| crystal | space group | system | method | remark | result | experimental value |
|---|---|---|---|---|---|---|
| cubic ZrRu3C | Pm-3m, No. 221 | pressure: 2 GPa | PBE | - | V/N 13.7 Å³/atom | - |
| orthorhombic AgIn | Imma, No. 74 | - | r2SCAN | doubtful | relative energy E_rel (reference: R-3m ordering) -5.705 meV/atom | - |
| monoclinic ordered Mg0.375Zn0.625O | Pm, No. 6 | - | MACE-MPA-0+D3(BJ) (machine-learned potential) | - | formation enthalpy -2.05 eV per atom | - |
| rhombohedral nickel orthotellurate (Ni3TeO6) | R3, No. 146 | biaxial ε∥ = +1%, (0001) plane | PBEsol | - | out-of-plane strain normal to (0001) -1.079 % | - |
| hcp sodium | - | - | PBEsol | - | calculated electronic band gap 0.00 eV | Na (bcc, Im-3m): band gap 0 eV (a metal, no gap) |
| orthorhombic Ti2MoCN2 | Imm2, No. 44 | constrained to the Ti2HfCN2 lattice | PBE | - | density of states within about 0.2 eV of the Fermi energy 0.442 states/eV per atom | - |
| monoclinic W2V2Ge3Si5 | Pm, No. 6 | - | SevenNet-0 (machine-learned potential) | - | V/N 13.9 Å³/atom | - |
| rhombohedral Zr2CO | R-3m, No. 166 | pressure: 7.5 GPa | PBEsol | - | density of states within about 0.2 eV of the Fermi energy 0.286 states/eV per atom; average Fermi velocity 7.147 10⁵ m/s | - |
| SrSnO2 | R3m | - | HSE06@PBE | - | calculated lowest direct band-gap energy E_dir 3.347 eV | - |
| hexagonal ordered Cd0.5Zn0.5S | P63mc, No. 186 | biaxial ε∥ = +1%, (10-10) plane | PBE0@PBE | - | calculated lowest direct band-gap energy E_dir 3.069 eV | - |
| orthorhombic SrMnGe2O7 | Cmcm, No. 63 | - | PBE+U | - | calculated band gap on the k-point mesh, which may exceed the true gap (0 if below 0.1 eV) 0.97 eV | - |
| Pt3TeSe5 | P3m1 | - | PBE+D3(BJ) | - | V/N 20.4 Å³/atom | - |
| hexagonal ThCd2 | P6/mmm, No. 191 | - | r2SCAN | doubtful | density of states within about 0.2 eV of the Fermi energy 0.817 states/eV per atom; average Fermi velocity 4.266 10⁵ m/s | - |
| monoclinic Ti2CuAl3 | Cm, No. 8 | - | EAM (force field) | - | V/N 16.3 Å³/atom | - |
| Ga5ScN6 | R3 | - | PBEsol | - | V/N 11.8 Å³/atom | - |
| 4H-ZnS | P63mc | - | Stillinger-Weber (force field) | - | V/N 19.7 Å³/atom | volume 19.81 Å³/atom (4-layer polytype, diffraction) |